hexagonal YGaO3 (space group P63cm) / r2SCAN shifted to the HSE06 gap / long-wavelength refractive index 1.91 / clamped-ion dielectric permittivity ε(∞) 3.64 / 589 nm refractive index 1.94 / optical anisotropy Δn in the long-wavelength limit 0.007 / optical anisotropy Δn (589 nm) 0.007 / ν$_d$ 43
Na5TbMo4O16 (space group I41/a) / r2SCAN shifted to the HSE06 gap / long-wavelength refractive index 1.90 / clamped-ion dielectric permittivity ε(∞) 3.61 / 589 nm refractive index 1.94 / optical anisotropy Δn in the long-wavelength limit 0.003 / optical anisotropy Δn (589 nm) 0.004 / ν$_d$ 30
Cs$_2$HfI$_5$Cl (space group I4mm, no. 107) / r2SCAN+rVV10 shifted to the HSE06 gap / long-wavelength refractive index 2.02 / clamped-ion dielectric permittivity ε(∞) 4.09 / 589 nm refractive index 2.13 / optical anisotropy Δn in the long-wavelength limit 0.054 / optical anisotropy Δn (589 nm) 0.072 / ν$_d$ 11
K$_2$NaInP$_2$ (space group Ibam, no. 72) / r2SCAN+rVV10 shifted to the HSE06 gap / long-wavelength refractive index 2.53 / clamped-ion dielectric permittivity ε(∞) 6.40 / 589 nm refractive index 2.97 / optical anisotropy Δn in the long-wavelength limit 0.145 / optical anisotropy Δn (589 nm) 0.225 / direct absorption onset at α = 1 μm⁻¹ 2.04 eV
(NO$_2$)OsF$_6$ (space group Cmmm, no. 65) / r2SCAN+rVV10 shifted to the HSE06 gap / long-wavelength refractive index 1.66 / clamped-ion dielectric permittivity ε(∞) 2.75 / 589 nm refractive index 1.68 / optical anisotropy Δn in the long-wavelength limit 0.249 / optical anisotropy Δn (589 nm) 0.264 / ν$_d$ 35
C$_{12}$H$_8$Cl$_5$NO (space group P$\bar{1}$, no. 2) / r2SCAN+rVV10 shifted to the HSE06 gap / long-wavelength refractive index 1.83 / clamped-ion dielectric permittivity ε(∞) 3.33 / 589 nm refractive index 1.87 / optical anisotropy Δn in the long-wavelength limit 0.302 / optical anisotropy Δn (589 nm) 0.341 / ν$_d$ 22
Ba$_4$HfAs$_4$ (space group P4$_2$/nmc, no. 137) / r2SCAN+rVV10 shifted to the HSE06 gap / long-wavelength refractive index 2.82 / clamped-ion dielectric permittivity ε(∞) 7.97 / 589 nm refractive index 3.49 / optical anisotropy Δn in the long-wavelength limit 0.063 / optical anisotropy Δn (589 nm) 0.115 / direct absorption onset at α = 1 μm⁻¹ 1.58 eV
C$_{12}$H$_{18}$BrN$_4$O$_3$Re (space group P$\bar{1}$, no. 2) / r2SCAN+rVV10 shifted to the HSE06 gap / long-wavelength refractive index 1.80 / clamped-ion dielectric permittivity ε(∞) 3.23 / 589 nm refractive index 1.84 / optical anisotropy Δn in the long-wavelength limit 0.108 / optical anisotropy Δn (589 nm) 0.126 / ν$_d$ 25
Cs2BiPuO6 (space group Fm-3m) / r2SCAN shifted to the HSE06 gap / long-wavelength refractive index 2.57 / clamped-ion dielectric permittivity ε(∞) 6.61 / 589 nm refractive index 2.91 / direct absorption onset at α = 1 μm⁻¹ 2.54 eV / calculated optical absorption onset relative to E$_g$ 0.23 eV / direct absorption onset at α = 10 μm⁻¹ 2.84 eV
C8H6O5Zn (space group Pca21) / r2SCAN+rVV10 shifted to the HSE06 gap / long-wavelength refractive index 1.73 / clamped-ion dielectric permittivity ε(∞) 3.00 / 589 nm refractive index 1.78 / optical anisotropy Δn in the long-wavelength limit 0.259 / optical anisotropy Δn (589 nm) 0.299 / ν$_d$ 22
Sr$_3$BiAlO$_6$ (space group P2$_1$/c, no. 14) / r2SCAN shifted to the HSE06 gap / long-wavelength refractive index 1.98 / clamped-ion dielectric permittivity ε(∞) 3.91 / 589 nm refractive index 2.03 / optical anisotropy Δn in the long-wavelength limit 0.019 / optical anisotropy Δn (589 nm) 0.025 / ν$_d$ 24
WSe2 (space group P-6m2) / r2SCAN+rVV10 shifted to the HSE06 gap / long-wavelength refractive index 3.38 / clamped-ion dielectric permittivity ε(∞) 11.4 / 589 nm refractive index 4.22 / optical anisotropy Δn in the long-wavelength limit 0.686 / optical anisotropy Δn (589 nm) 1.550 / direct absorption onset at α = 1 μm⁻¹ 1.96 eV; vs expt.: WSe2 (P63/mmc): refractive index = 4.5 (at 589 nm, only one index listed); WSe2 (layered, uniaxial, P63/mmc): size of the birefringence = 1.34 (at 1550 nm, optically negative, spectroscopic ellipsometry)
Rb2SrV4O12 (space group P4/nbm) / r2SCAN shifted to the HSE06 gap / long-wavelength refractive index 1.84 / clamped-ion dielectric permittivity ε(∞) 3.38 / 589 nm refractive index 1.89 / optical anisotropy Δn in the long-wavelength limit 0.100 / optical anisotropy Δn (589 nm) 0.102 / ν$_d$ 24
InGeWO$_6$ (space group P4$_2$nm, no. 102) / r2SCAN+U shifted to the HSE06 gap / long-wavelength refractive index 2.24 / clamped-ion dielectric permittivity ε(∞) 5.04 / 589 nm refractive index 2.36 / optical anisotropy Δn in the long-wavelength limit 0.103 / optical anisotropy Δn (589 nm) 0.119 / direct absorption onset at α = 1 μm⁻¹ 2.88 eV
K$_2$AcBiTe$_4$ (space group P2/m, no. 10) / r2SCAN+rVV10 shifted to the HSE06 gap / long-wavelength refractive index 2.78 / clamped-ion dielectric permittivity ε(∞) 7.73 / 589 nm refractive index 3.31 / optical anisotropy Δn in the long-wavelength limit 0.273 / optical anisotropy Δn (589 nm) 0.617 / direct absorption onset at α = 1 μm⁻¹ 2.32 eV
PuC$_{10}$O$_2$N$_2$H$_{10}$Cl$_4$ (space group P$\bar{1}$, no. 2) / r2SCAN+rVV10 shifted to the HSE06 gap / long-wavelength refractive index 1.82 / clamped-ion dielectric permittivity ε(∞) 3.30 / 589 nm refractive index 1.87 / optical anisotropy Δn in the long-wavelength limit 0.269 / optical anisotropy Δn (589 nm) 0.306 / ν$_d$ 20
C$_{24}$H$_{24}$MnN$_6$O$_{10}$ (space group P$\bar{1}$, no. 2) / r2SCAN+rVV10 shifted to the HSE06 gap / long-wavelength refractive index 1.74 / clamped-ion dielectric permittivity ε(∞) 3.04 / 589 nm refractive index 1.78 / optical anisotropy Δn in the long-wavelength limit 0.318 / optical anisotropy Δn (589 nm) 0.357 / ν$_d$ 28
ordered Cs$_{0.5}$Li$_{0.5}$Cl (space group P4/nmm, no. 129) / r2SCAN+rVV10 shifted to the HSE06 gap / long-wavelength refractive index 1.64 / clamped-ion dielectric permittivity ε(∞) 2.70 / 589 nm refractive index 1.66 / optical anisotropy Δn in the long-wavelength limit 0.006 / optical anisotropy Δn (589 nm) 0.006 / ν$_d$ 51
ErTmO2(CN2) (space group P3m1) / r2SCAN shifted to the HSE06 gap / long-wavelength refractive index 1.95 / clamped-ion dielectric permittivity ε(∞) 3.79 / 589 nm refractive index 1.98 / optical anisotropy Δn in the long-wavelength limit 0.334 / optical anisotropy Δn (589 nm) 0.364 / ν$_d$ 40
C8H8Br2O2 (space group P21/c) / r2SCAN+rVV10 shifted to the HSE06 gap / long-wavelength refractive index 1.79 / clamped-ion dielectric permittivity ε(∞) 3.19 / 589 nm refractive index 1.83 / optical anisotropy Δn in the long-wavelength limit 0.148 / optical anisotropy Δn (589 nm) 0.166 / ν$_d$ 21
CaAgF5 (space group P-1) / r2SCAN shifted to the HSE06 gap / long-wavelength refractive index 1.70 / clamped-ion dielectric permittivity ε(∞) 2.90 / 589 nm refractive index 1.76 / optical anisotropy Δn in the long-wavelength limit 0.370 / optical anisotropy Δn (589 nm) 0.434 / ν$_d$ 14
Pb(SCN)Cl (space group Pnma) / r2SCAN shifted to the HSE06 gap+SOC / long-wavelength refractive index 2.29 / clamped-ion dielectric permittivity ε(∞) 5.23 / 589 nm refractive index 2.43 / optical anisotropy Δn in the long-wavelength limit 0.425 / optical anisotropy Δn (589 nm) 0.504 / ν$_d$ 12
K2NaOCl (space group Amm2) / r2SCAN+rVV10 shifted to the HSE06 gap / long-wavelength refractive index 1.60 / clamped-ion dielectric permittivity ε(∞) 2.57 / 589 nm refractive index 1.65 / optical anisotropy Δn in the long-wavelength limit 0.010 / optical anisotropy Δn (589 nm) 0.009 / direct absorption onset at α = 1 μm⁻¹ 2.77 eV
Li$_3$MnFeO$_6$ (space group C2, no. 5) / r2SCAN+U shifted to the HSE06 gap / long-wavelength refractive index 2.50 / clamped-ion dielectric permittivity ε(∞) 6.23 / 589 nm refractive index 2.77 / optical anisotropy Δn in the long-wavelength limit 0.331 / optical anisotropy Δn (589 nm) 0.460 / ν$_d$ 5.8
K2CeCu2Se4 (space group C2/m) / r2SCAN+rVV10 shifted to the HSE06 gap / long-wavelength refractive index 2.67 / clamped-ion dielectric permittivity ε(∞) 7.12 / 589 nm refractive index 3.16 / optical anisotropy Δn in the long-wavelength limit 0.545 / optical anisotropy Δn (589 nm) 1.286 / direct absorption onset at α = 1 μm⁻¹ 1.29 eV
Cs$_2$B$_{12}$H$_{12}$ (space group Fm$\bar{3}$, no. 202) / r2SCAN shifted to the HSE06 gap / long-wavelength refractive index 1.66 / clamped-ion dielectric permittivity ε(∞) 2.76 / 589 nm refractive index 1.69 / ν$_d$ 41 / direct absorption onset at α = 1 μm⁻¹ 7.00 eV / calculated optical absorption onset relative to E$_g$ 0.54 eV
Ba$_3$PbF$_8$ (space group I4/mmm, no. 139) / r2SCAN shifted to the HSE06 gap+SOC / long-wavelength refractive index 1.59 / clamped-ion dielectric permittivity ε(∞) 2.53 / 589 nm refractive index 1.61 / optical anisotropy Δn in the long-wavelength limit 0.000 / optical anisotropy Δn (589 nm) 0.000 / ν$_d$ 54
LaCeO$_2$S (space group P3m1, no. 156) / r2SCAN shifted to the HSE06 gap / long-wavelength refractive index 2.12 / clamped-ion dielectric permittivity ε(∞) 4.49 / 589 nm refractive index 2.21 / optical anisotropy Δn in the long-wavelength limit 0.005 / optical anisotropy Δn (589 nm) 0.015 / ν$_d$ 9.7
Na$_3$SbS$_3$ (space group P2$_1$3, no. 198) / r2SCAN shifted to the HSE06 gap / long-wavelength refractive index 2.23 / clamped-ion dielectric permittivity ε(∞) 4.97 / 589 nm refractive index 2.39 / ν$_d$ 9.4 / direct absorption onset at α = 1 μm⁻¹ 3.33 eV / calculated optical absorption onset relative to E$_g$ 0.11 eV
TlAgMnI$_4$ (space group I$\bar{4}$, no. 82) / r2SCAN+U+rVV10 shifted to the HSE06 gap / long-wavelength refractive index 2.16 / clamped-ion dielectric permittivity ε(∞) 4.67 / 589 nm refractive index 2.26 / optical anisotropy Δn in the long-wavelength limit 0.135 / optical anisotropy Δn (589 nm) 0.158 / ν$_d$ 15
LiAgCeBr$_6$ (space group P$\bar{3}$1c, no. 163) / r2SCAN+rVV10 shifted to the HSE06 gap / long-wavelength refractive index 2.18 / clamped-ion dielectric permittivity ε(∞) 4.74 / 589 nm refractive index 2.71 / optical anisotropy Δn in the long-wavelength limit 0.001 / optical anisotropy Δn (589 nm) 0.084 / direct absorption onset at α = 1 μm⁻¹ 2.15 eV
Rb$_2$Sc$_2$ZrTe$_6$ (space group C2/m, no. 12) / r2SCAN+rVV10 shifted to the HSE06 gap / long-wavelength refractive index 2.85 / clamped-ion dielectric permittivity ε(∞) 8.11 / 589 nm refractive index 3.39 / optical anisotropy Δn in the long-wavelength limit 0.484 / optical anisotropy Δn (589 nm) 0.673 / direct absorption onset at α = 1 μm⁻¹ 1.57 eV